Calculated properties

NbVTi$_2$Si$_4$ in Pmmm | PBE (remark: doubtful: it includes the strain energy of another functional's geometry) | formation energy -0.4 eV per atom
Zn$_5$SSe$_2$Te$_2$ in Imm2, -1.6% uniaxial strain along [100] | r2SCAN | longest distance from Te to its first shell of neighbours 2.604 Å | mean transverse strain 0.450 %
TiTaNbN$_3$ in Imm2, +3.6% biaxial strain in the (010) plane, other dimensions held | rSCAN | density of states within about 0.2 eV of the Fermi level 0.326 states/eV per atom
TiGeO$_4$ in P$\bar{4}$2$_1$m, -0.75% biaxial strain in the (001) plane | r2SCAN | lattice constant a 4.462 Å | lattice constant c 5.916 Å | density 5.202 g/cm³ | mean distance to the nearest neighbour 1.901 Å | shortest distance from Ti to its first shell of neighbours 1.945 Å | longest distance from Ti to its first shell of neighbours 1.959 Å
H$_4$FeO$_2$Cl$_2$ in C2/m | PBEsol | net magnetic moment 0.4 μB per atom [measured: saturation moment per atom = 0.4722 μB (in a saturating field, 4 K, static-field magnetization)]
KPtIn in F$\bar{4}$3m | SevenNet-0 (machine-learned potential) | volume 28 Å³ per atom
TiAl in Cmcm, on the lattice of HfAl | r2SCAN | density of states within about 0.2 eV of the Fermi level 0.811 states/eV per atom | mean Fermi velocity 3.453 10⁵ m/s
Na2TaNbO6 in P4mm | r2SCAN | formation energy -2.8 eV per atom
Zn4Te3S in P-43m | HSE06@PBE | calculated smallest direct gap 1.955 eV
Ta2Nb3TiC6 in Pm, -3.6% uniaxial strain along [010] | r2SCAN | longest distance from Ta to its first shell of neighbours 2.249 Å | mean transverse strain 0.847 %
Mn in Im-3m | rev-vdW-DF2 | bulk modulus 237 GPa [measured: Mn (I-43m): bulk modulus = 119 GPa (298 K)]
alpha-NaAlO$_2$ in R$\bar{3}$m, +1% uniaxial strain along [1-100], other dimensions held | PBE+D3 | energy relative to the unstrained cell 0.949 meV/atom | uniaxial stress, positive in tension 3.177 GPa
W3O5Se4 in Amm2 | optB88-vdW | volume 23 Å³ per atom
Pb2CdWO6 in Imm2 | PBEsol | volume 15 Å³ per atom
AlHf2VO8 in I-4, +2.4% biaxial strain in the (001) plane | PET-OMat-S (machine-learned potential) | volume 11 Å³ per atom
orthorhombic Ba$_2$LaCu$_3$O$_7$, -1.5% biaxial strain in the (001) plane | r2SCAN (remark: doubtful) | density of states within about 0.4 eV of the Fermi level 0.264 states/eV per atom | energy relative to the unstrained cell 6.007 meV/atom
Sc$_2$YN$_3$ in C2/m | PET-OMAD-S (machine-learned potential) | lowest optical phonon at the zone centre (negative if imaginary) 145.0 cm⁻¹
Zr$_3$Ge$_3$N$_8$ in Imm2, +2% uniaxial strain along [001] | PBE | mean electron effective mass 0.27 electron masses
MgZn4O5 in C2/m, -0.5% biaxial strain in the (001) plane | r2SCAN | lattice constant a 9.928 Å | lattice constant b 2.997 Å | lattice constant c 7.378 Å | density 6.337 g/cm³ | mean distance to the nearest neighbour 2.114 Å | shortest distance from Zn to its first shell of neighbours 2.120 Å
W$_3$Pt in Cmmm, at 4.5 GPa | r2SCAN+rVV10 | density of states within about 0.2 eV of the Fermi level 0.490 states/eV per atom | mean Fermi velocity 6.025 10⁵ m/s
Pb$_2$HfTiO$_6$ in Amm2 | PBEsol (remark: doubtful) | lattice constant c 8.303 Å
HfGeO$_4$ in Cmmm | GW (G0W0@LDA) | calculated band gap 3.3 eV
SnGe$_3$Se$_4$ in Pm | r2SCAN | hole mass (harmonic mean over directions) 0.360 m_e
Ge$_3$Si$_3$N$_8$ in Imm2, +2% biaxial strain in the (001) plane, other dimensions held | PBE | hole mass (harmonic mean over directions) 0.753 m_e | energy relative to the unstrained cell 12.47 meV/atom | mean in-plane stress, positive in tension 10.49 GPa
cubic CsPbBr$_3$ | PBE0@PBE | calculated smallest direct gap 3.015 eV
InGaAsSb in P3m1 | PBE+D3 | volume 29 Å³ per atom
GeF$_2$ in P2$_1$2$_1$2$_1$, -3% biaxial strain in the (100) plane | rev-vdW-DF2 | lattice constant a 4.838 Å | lattice constant b 5.049 Å | lattice constant c 7.709 Å | density 3.902 g/cm³ | mean distance to the nearest neighbour 1.911 Å | shortest distance from F to its first shell of neighbours 1.906 Å [measured: GeF2 (P212121): a = 4.682, b = 5.158, c = 8.312 Å (diffraction, on the paper's own axes); unstrained GeF2 (orthorhombic, P212121): density = 3.64 g/cm³ (298 K)]
VSn$_2$Se$_6$ in P$\bar{3}$m1, +3.38% shear strain between [1-100] and [0001] | vdW-DF-C09 | net magnetic moment 0.1 μB per atom
RbLaMnO$_3$ in Imm2, at 2 GPa | PBEsol | lattice constant a 3.713 Å | lattice constant b 3.863 Å | lattice constant c 12.35 Å | density 6.134 g/cm³ | mean distance to the nearest neighbour 2.094 Å | mean distance from the Mn site to its 4 nearest neighbours 1.927 Å
Al2InGaO6 in P-3m1, +1.6% biaxial strain in the (0001) plane | PBE | lattice constant a 3.243 Å | lattice constant c 11.82 Å | density 5.157 g/cm³ | mean distance to the nearest neighbour 1.943 Å | shortest distance from Ga to its first shell of neighbours 2.103 Å | longest distance from Ga to its first shell of neighbours 2.103 Å
YZrTaV in Pmm2, on the lattice of ScZrTaV | PBEsol | mean distance to the nearest neighbour 2.812 Å | mean distance from the Y site to its 14 nearest neighbours 3.103 Å
Sc2SeTe2, sheet, -2.4% uniaxial strain in its plane, at right angles to a shortest lattice vector | HSE06 (remark: doubtful) | ionization potential 5.5 eV